| Compound | Symmetry | System | Functional | Remark | Calculated band gap [eV] | expt. |
|---|---|---|---|---|---|---|
| tetragonal Al2NiCo | P4/mmm | - | DFT (LDA) | - | 0.0 | - |
| SnSeTe | - | atomically thin sheet, parallel bilayer, Te-on-Sn stacking | LDA (VWN) | - | 0.0 | - |
| face-centered cubic Pt | - | - | DFT-r2SCAN | - | 0.0 | band gap = 0 eV (a metal, no gap) |
| InS | - | atomically thin sheet, two stacked monolayers, same orientation, sulfur over hollow sites | DFT (LDA) | - | 1.2 | - |
| GaInSe2 | - | atomically thin sheet, two monolayers in the same orientation, selenium above selenium | DFT-HSE06 | - | 2.0 | - |
| rhombohedral NbTaNa2O6 | R3 | - | DFT-PBE | - | 2.7 | - |
| TiNbRu2 | P4/mmm | - | rSCAN | - | 0.0 | - |
| YCuZnP2 | P3m1 | - | DFT-PBE | doubtful: the gap is so narrow that the bands may be crossed or inverted | 0.0 | - |